Crystal, Symmetry, Case, Method, Remark, Result, observed
K2Mn(SO4)2·2H2O, P-1, -, PBE, -, volume 12.6 Å³ per atom, volume 11.94 Å³/atom (diffraction)
malayaite (CaSnSiO₅), -, -, vdW-DF-cx, -, formation energy -2.62 eV per atom, -
ScAg2, I4/mmm, -, SCAN, -, lattice constant a 3.513 Å; lattice constant c 8.868 Å, "a = 3.519, c = 8.992 Å (MoSi2 type)"
Mn2Mo3O8, P63mc, -, optB88-vdW, -, lattice constant a 5.824 Å; lattice constant c 10.167 Å, "a = 5.8, c = 10.242 Å (single crystal, single-crystal X-ray diffraction)"
As₂O₅, No. 19, -, optB86b-vdW, -, lattice constant a 4.680 Å; lattice constant b 8.470 Å; lattice constant c 8.753 Å, "a = 4.626, b = 8.45, c = 8.646 Å (diffraction, on the paper's own axes)"
LuCo₃B₂, No. 191, -, BLYP, -, lattice constant a 5.019 Å; lattice constant c 3.038 Å, "a = 4.959, c = 3.035 Å (diffraction)"
Na₂Mg(CO₃)₂, No. 148, -, r2SCAN, -, cohesive energy 5.32 eV per atom, -
Ca3Ga3TaSi2O14, P321, -, PBE+D3, -, formation energy -2.71 eV per atom, -
spinel CdCr2O4, Fd-3m, -, HSE06+D3, without LO-TO splitting, highest zone-center phonon frequency 720 cm⁻¹, "highest zone-centre phonon 647 cm⁻¹ (cubic spinel, single crystal, 290 K, Raman scattering)"
cubic CsSnCl3, Pm-3m, on the r2SCAN+rVV10 structure, G0W0 from HSE06, -, calculated band gap 2.05 eV, "optical gap 2.83 eV (at room temperature, by diffuse reflectance, on a powder)"
CoSb2O6, P42/mnm, -, r2SCAN+rVV10, -, formation energy -1.58 eV per atom, -
AlVTe₂O₈, No. 14, -, HSE06, -, calculated least direct gap 4.32 eV, band gap 2.9 eV (UV-vis diffuse reflectance)